| compound | symmetry | system | theory | remark | result | observed |
|---|---|---|---|---|---|---|
| Cu8Sn | I4/mmm | neutral Cu vacancy (next to 10 Cu and 2 Sn), 27-atom cell, Cu-rich | DFT-HSE06 | doubtful: it includes the strain energy of another functional's geometry | defect formation energy 0.57 eV | - |
| TiCo | #62 | (1 0 0) facet, 13.0 Å film | DFT-HSE06 | - | density of states within about 0.2 eV of the Fermi level 0.497 states/eV per atom | - |
| Li₂ZnGeSe₄ | #7 | Pb-for-Li substitution (site 1 of 2), 1 in 8 | DFT-HSE06 | - | computed widest gap near the Fermi level 1.776 eV; computed gap between filled and empty levels 0.000 eV | undoped Li2ZnGeSe4 (monoclinic, Pc): band gap = 1.86 eV |
| LaCo₃CuC | #191 | - | DFT-HSE06 | - | density of states within about 0.4 eV of the Fermi level 0.347 states/eV per atom | - |
| Hf2Ta3VC6 | P3m1 | Sc substituting for Hf (site 2 of 2), 1 in 8 | DFT-r2SCAN | - | density of states within about 0.4 eV of the Fermi level 0.275 states/eV per atom | - |
| YBiV2O8 | I-4m2 | (100) surface, 7.2 Å film | SOGGA | doubtful: it includes the strain energy of another functional's geometry | surface energy 0.44 J/m² | - |
| PtTeSeS3 | P-1 | - | optB88-vdW | doubtful: it includes the strain energy of another functional's geometry | energy of formation -0.18 eV per atom | - |
| Heusler TiPd₂Sn | - | (1 1 0) facet, 9.0 Å film | DFT-HSE06 | doubtful: it includes the strain energy of another functional's geometry | surface energy 1.45 J/m² | - |
| InGaSb₂ | #6 | S-for-Sb substitution (site 5 of 6), 1 in 12 | PET-OMat-S+D3(BJ) (machine-learned potential) | - | substitution energy -0.82 eV | - |
| Ti4Ni2Al5 | P2/m | - | DFT-PBEsol | - | energy of formation -0.43 eV per atom | - |
| Nb₂MoSe₄Te₂ | #156 | Ta-for-Nb substitution (site 2 of 2), 12.5% Ta | HSE12s | doubtful: the cells may be in different spin or electronic states, so their differences needn't come from the stated change | net spin moment of the cell 4.475 μB; largest spin moment on one atom 0.782 μB | - |
| Sc₃Ga | - | slab cut parallel to the (101̄0) plane, about 11 Å thick | DFT-PBEsol | - | work function 3.29 eV | - |
| TiZn | #123 | (1 0 1) facet, 18.0 Å film | MS-B86bl | - | work function 4.21 eV | - |
| Pd2AuSe3 | P-3m1 | Cu substituting for Au, 1 in 6 | DFT-r2SCAN | - | substitution energy 0.28 eV | - |
| Ti₂CrN₃ | #164 | neutral Cr vacancy, 48-atom cell | DFT-r2SCAN | - | mean outward shift of the defect site's first shell of neighbours 0.094 Å; largest shift of a host atom 0.104 Å | - |
| NiCu₅ | #38 | - | r2SCAN+rVV10 | - | density of states within about 0.4 eV of the Fermi level 0.490 states/eV per atom | - |
| hexagonal close-packed Ru | - | neutral Ru vacancy, 36-atom cell | DFT-PBEsol | - | density of states within about 0.4 eV of the Fermi level 0.834 states/eV per atom | - |
| Ti₂GaC MAX phase | - | - | PET-MAD-S 1.6 (machine-learned potential) | - | volume 13.6 Å³ per atom | - |
| Hf2TiCrC4 | C2/m | (010) surface, 6.3 Å film | DFT-r2SCAN | doubtful | work function 3.52 eV | - |
| Nb₂C | #60 | Mo-for-Nb substitution, 1 in 16 | rev-vdW-DF2 | - | density of states within about 0.4 eV of the Fermi level 0.507 states/eV per atom | - |
| In3Ga2AlN6 | P2 | C substituting for N (next to 2 Ga and 2 In), 1 in 12 | DFT-HSE06 | - | computed gap between filled and empty levels 0.000 eV | - |
| Cu₁₄AlSn | #38 | - | vdW-DF2 | - | density of states within about 0.4 eV of the Fermi level 0.292 states/eV per atom | - |
| GaAl3N4 | I-42m | - | DFT-HSE06 | - | computed widest gap near the Fermi level 4.606 eV; computed gap between filled and empty levels 4.606 eV | Al0.75Ga0.25N (alloy, wurtzite, P63mc): band gap = 5.25 eV (film, 300 K, deep-UV photoluminescence) |
| SnS2 | I41/amd | Pd substituting for Sn, 1 in 8 | DFT-HSE06 | - | computed widest gap near the Fermi level 1.811 eV; computed gap between filled and empty levels 1.811 eV | undoped SnS2 (P-3m1): band gap = 2.17 eV |
| In₃AgGa₄S₈ | #83 | - | DFT-HSE06 | doubtful: it includes the strain energy of another functional's geometry | energy of formation -0.60 eV per atom | - |
| LaRhNiP₂ | #129 | (1 0 0) facet, 6.1 Å film | DFT-PBEsol | - | density of states within about 0.2 eV of the Fermi level 0.603 states/eV per atom | - |
| Mg₅ZnGa₂ | #194 | Li-for-Zn substitution, 1 in 6 | WC | - | density of states within about 0.4 eV of the Fermi level 0.282 states/eV per atom | - |
| SrMg₆In₆ | #12 | neutral In antisite on the Mg site (site 2 of 2), 26-atom cell, from the pure elements | r2SCAN+D3(BJ) | - | defect formation energy 0.15 eV | - |
| In₂Ga₂AlN₅ | #8 | neutral N self-interstitial, 30-atom cell, from the pure elements | vdW-DF-cx | doubtful: it includes the strain energy of another functional's geometry | defect formation energy 3.64 eV | - |
| YLuO₃ | #8 | Zr-for-Lu substitution (site 2 of 3), 1 in 6 | DFT-r2SCAN | - | substitution energy 2.08 eV | - |
| Hf₂PdNiSi₂ | #160 | - | HISS | doubtful | mean electron mass 0.53 electron masses | - |
| NaBa4B3N6 | Im-3m | neutral N interstitial, 28-atom cell, from the pure elements | DFT-r2SCAN | - | defect formation energy 2.37 eV | - |